{"formula": "1T-HfS2", "case": "sheet, layer count 1", "xc": "DFT-PBEsol", "electron affinity [eV]": 5.21}
{"formula": "rock-salt TiN", "sg": "Fm-3m", "case": "Cl substituting for N, 1 in 16", "xc": "DFT-PBEsol", "remark": "doubtful: the k-mesh, or the interpolation on it, may be too coarse", "DOS near EF (about ±0.4 eV) [states/eV per atom]": 0.397}
{"formula": "ordered AlP0.75Sb0.25", "sg": "#160", "case": "Zn dopant on an Al site (Zn_Al) (site 4 of 4), 1-in-16 replacement", "xc": "rVV10", "remark": "doubtful: it includes the strain energy of another functional's geometry", "ΔE_sub [eV]": 0.54}
{"formula": "β-Sn3N4", "sg": "#176", "case": "(0001) facet, thickness t = 6.9 Å", "xc": "HSE06@PBE", "theoretical direct gap Eg,dir [eV]": 0.819, "experiment": "bulk Sn3N4 (γ, spinel, Fd-3m): band gap 1.55 eV"}
{"formula": "rhombohedral Ni3C", "case": "(10-10) facet, thickness t = 5.2 Å", "xc": "DFT (LDA)", "remark": "doubtful: it includes the strain energy of another functional's geometry", "γ_surf [J m-2]": 2.96}
{"formula": "Ga2In3P3As2", "sg": "#44", "case": "(010) facet, thickness t = 6.1 Å", "xc": "DFT (LDA)", "avg. NN distance rNN [Å]": 2.449, "film thickness measured between the outermost atomic centers [Å]": 4.660, "minimum distance between any two atoms [Å]": 2.340}
{"formula": "TaTiSi4", "sg": "#22", "case": "neutral Ti vacancy (V_Ti), supercell of 36 atoms", "xc": "DFT-r2SCAN", "DOS near EF (about ±0.4 eV) [states/eV per atom]": 0.288}
{"formula": "ZrBr3", "sg": "#193", "case": "neutral Zr vacancy (V_Zr), supercell of 24 atoms, under zirconium-rich conditions", "xc": "DFT-r2SCAN", "remark": "doubtful: it includes the strain energy of another functional's geometry", "defect formation energy [eV]": 1.51}
{"formula": "VTa2NbSe8", "sg": "#2", "xc": "DFT-r2SCAN", "remark": "not the ground state", "magnetization M [μB/atom]": 0.26}
{"formula": "InGa2AsSb2", "sg": "P3m1", "xc": "BLYP", "DOS near EF (about ±0.2 eV) [states/eV per atom]": 0.077}
{"formula": "monoclinic GaInO3", "sg": "#12", "xc": "PBEsol+D3(BJ)", "remark": "doubtful: it includes the strain energy of another functional's geometry", "heat of formation [eV atom⁻¹]": -1.73}
{"formula": "ordered Hf0.75Zr0.25O2", "sg": "#25", "case": "Bi dopant on a Hf site (Bi_Hf) (site 1 of 2), 1-in-6 replacement", "xc": "DFT-PBE", "total spin magnetic moment of the cell [μ_B]": 0.983, "largest single-site spin moment (m_max) [μ_B]": 0.158}
{"formula": "ilmenite-type NbNaO3", "case": "(10-11) facet, thickness t = 8.9 Å", "xc": "DFT-r2SCAN", "remark": "doubtful: it includes the strain energy of another functional's geometry", "γ_surf [J m-2]": 0.73}
{"formula": "GaBAl4N6", "sg": "#8", "xc": "PBE+D3", "remark": "doubtful: it includes the strain energy of another functional's geometry", "heat of formation [eV atom⁻¹]": -1.13}
{"formula": "beta-GaS", "sg": "#194", "case": "sheet, layer count 1", "xc": "DFT (LDA)", "VBM depth below vacuum [eV]": 6.50, "experiment": "GaS (P63/mmc): ionisation energy 6.5 eV"}
{"formula": "Mo2Ta2O11", "sg": "#166", "case": "sheet, 2L", "xc": "PBE+D3(BJ)", "cleavage energy Ecl [J m-2]": 0.48}
{"formula": "Nb2N3", "sg": "#164", "case": "(10-10) facet, thickness t = 7.8 Å", "xc": "DFT (LDA)", "E_vac − EF [eV]": 3.54}
{"formula": "Ta2O5", "sg": "#65", "case": "(010) facet, thickness t = 13.1 Å", "xc": "DFT-PBE", "γ_surf [J m-2]": 0.59}
{"formula": "BiSbTe3", "sg": "#10", "case": "sheet, layer count 1", "xc": "PET-MAD-S 1.6+D3(BJ) (machine-learned potential)", "heat of formation [eV atom⁻¹]": -0.15}
{"formula": "ilmenite-type MgGeO3", "xc": "DFT-PBE", "calculated density [g/cm3]": 4.769, "avg. NN distance rNN [Å]": 1.921, "a [Å]": 5.011, "c-axis length [Å]": 13.93, "mean Ge–neighbor distance (3 nearest neighbors) [Å]": 1.891, "experiment": "density 4.97 g/cm³ (ilmenite), a = 4.936, c = 13.76 Å (ilmenite, high-pressure form)"}
{"formula": "Tl", "sg": "P63/mmc", "case": "neutral O interstitial, under -1% of biaxial strain in the (0001) plane, 36-atom cell", "xc": "DFT-PBE", "max. displacement of host atoms [Å]": 0.082}
{"formula": "GeSiN2O", "sg": "Cc", "xc": "DFT-PBE", "a [Å]": 9.211, "unit cell dimension b [Å]": 5.691, "c-axis length [Å]": 5.033, "calculated density [g/cm3]": 3.644, "avg. NN distance rNN [Å]": 1.708, "β angle of the conventional unit cell [deg]": 90.73}
{"formula": "SnHfO4", "sg": "#109", "case": "neutral Hf antisite on the Sn site (Hf_Sn), 24-atom supercell, elemental reference states", "xc": "DFT (LDA)", "remark": "doubtful: it includes the strain energy of another functional's geometry", "defect formation energy [eV]": -6.29}
{"formula": "In3Al3Sb2PAs3", "sg": "P31m", "xc": "DFT-PBEsol", "me* [m₀]": 0.05}
{"formula": "sudovikovite (PtSe2)", "case": "Cr dopant on a Pt site (Cr_Pt), 1-in-9 replacement", "xc": "rev-vdW-DF2", "ΔE_sub [eV]": -0.10}
{"formula": "Nb3BaO6", "sg": "#160", "xc": "DFT-r2SCAN", "remark": "doubtful: this method may have relaxed the cell to another structure than the given one", "volume per atom [Å^3/atom]": 12.4, "experiment": "volume 13.19 Å³/atom (diffraction)"}
{"formula": "tetragonal WSi2", "sg": "#139", "case": "(100) facet, thickness t = 4.8 Å", "xc": "DFT-PBE", "avg. NN distance rNN [Å]": 2.560, "film thickness measured between the outermost atomic centers [Å]": 3.159, "minimum distance between any two atoms [Å]": 2.549}
{"formula": "VMnP2", "sg": "#31", "case": "(100) facet, thickness t = 9.2 Å", "xc": "AM05", "remark": "doubtful", "DOS near EF (about ±0.2 eV) [states/eV per atom]": 0.863}
{"formula": "Al3InN2P2", "sg": "#6", "xc": "PET-MAD-S 1.6 (machine-learned potential)", "volume per atom [Å^3/atom]": 16.2}
{"formula": "Y2In2Al3GaO12", "sg": "R3", "xc": "DFT-PBEsol", "heat of formation [eV atom⁻¹]": -2.64}
{"formula": "ordered Sn0.5Ge0.5", "sg": "#51", "xc": "DFT (LDA)", "DOS near EF (about ±0.4 eV) [states/eV per atom]": 0.084}
{"formula": "Pd2ThSi2", "case": "(100) film, roughly 10 Å in thickness, outermost Pd sites occupied by Ni", "xc": "DFT-PBEsol", "avg. NN distance rNN [Å]": 2.475, "z_max − z_min of the atomic positions [Å]": 8.392, "dNN between a substituted site and the rest of the film [Å]": 2.268}